Calculated properties

Compound, Symmetry, System, expt., Functional, Remark, Result
hafnium tantalum vanadium oxide HfTa₂VO₈, No. 21, pressure: 9 GPa, -, PBEsol, -, calculated energy band gap 0.00 eV
RbNa5As2, Immm, -0.5% biaxial strain in the (010) plane, -, r2SCAN, -, mean atomic volume 31.6 Å3/atom
C₄Cl₆, No. 12, pressure: 3 GPa, -, rVV10, -, calculated lowest direct bandgap 3.451 eV
intermetallic Ag₂NiAu, No. 123, pressure: 6 GPa, -, HISS+SOC, -, calculated energy band gap 0.00 eV
CCl2F2, Fdd2, -, -, DD-r²SCANH, -, calculated lowest direct bandgap 10.24 eV
titanium platinum boride Ti₂Pt₆B, No. 225, -, -, GAM, -, net spin moment 0.31 Bohr magnetons per atom
chalcopyrite AgGaS2, I-42d, +1% uniaxial strain along [100], unstrained AgGaS2 (I-42d): volume 21.15 Å³/atom (diffraction), r2SCAN, -, mean atomic volume 21.5 Å3/atom
Rb2SrCaAsP, Pm, +3% uniaxial strain along [100], -, PBEsol, -, mean atomic volume 35.6 Å3/atom
bcc metallic silver, -, -, Ag (Fm-3m): volume 17.06 Å³/atom (diffraction), LDA, -, mean atomic volume 16.3 Å3/atom
scandium tungsten nitride ScWN₃, No. 161, -, -, rSCAN, -, calculated lowest direct bandgap 1.649 eV
intermetallic Mn₂Pd₃, No. 139, ↑↑↓, -, r2SCAN, -, net spin moment 0.61 Bohr magnetons per atom
vanadium nickel selenide VNi₃Se₄, No. 111, "+2% biaxial strain parallel to (001), zero out-of-plane strain", -, HSE06, -, calculated energy band gap 0.00 eV
Nb5CoZn4, P4/mmm, -, -, LDA, -, mean density of states in a window of roughly ±0.2 eV centred on E_F 0.671 states/eV per atom; maximum atom-resolved spin moment 0.000 μ_B
Sc3Ga2Al3P8, Cmm2, -1.6% biaxial strain in the (001) plane, -, TPSS, doubtful, hole conductivity effective mass (directional harmonic mean) 1.368 m_e
B2 RhGa, No. 221, -, "formation enthalpy -146 kJ/mol (give or take 0.024, by direct synthesis calorimetry)", PBEsol, -, enthalpy of formation -0.71 eV per atom
lead phosphide Pb₃P₄, No. 215, -, -, PBEsol, -, lowest zone-center optical phonon frequency (negative if imaginary) 50.03 1/cm
CuInSeS, No. 1, "58% unlike-species pairs, P1 ordering", -, HSE06, doubtful: it includes the strain energy of another functional's geometry, relative energy vs. Cc ordering 36.81 meV per atom
intermetallic Ti₃Fe₄Ga, No. 123, -, -, WC, -, mean atomic volume 12.3 Å3/atom
intermetallic MoPt₄Ni₃, No. 139, -, -, PET-OMat-S (machine-learned potential), -, lowest zone-center optical phonon frequency (negative if imaginary) 78.30 1/cm
intermetallic Mo₂Ru₃, No. 156, pressure: 12 GPa, -, PBEsol, -, mean atomic volume 13.6 Å3/atom
intermetallic PrAgAl₃, No. 107, +0.75% (100) biaxial strain, -, PBEsol+U, -, mean density of states in a window of roughly ±0.2 eV centred on E_F 0.248 states/eV per atom; spin polarization around the Fermi energy -4.84 %; maximum atom-resolved spin moment 1.929 μ_B
intermetallic LaNi₂In, No. 166, -, -, PBEsol, -, mean atomic volume 19.4 Å3/atom
intermetallic TiVPd₁₀, No. 12, -, -, r2SCAN, -, net spin moment 0.14 Bohr magnetons per atom
intermetallic La₁₀Ag₈ZnAu, No. 139, -, -, r2SCAN, -, mass density 7.573 g/cm3; mean distance to the closest neighbouring atom 3.280 angstrom; lattice parameter along the a axis 5.381 angstrom; c lattice constant 38.09 angstrom; ⟨d⟩ from the Au site to its 8 NNs 3.256 angstrom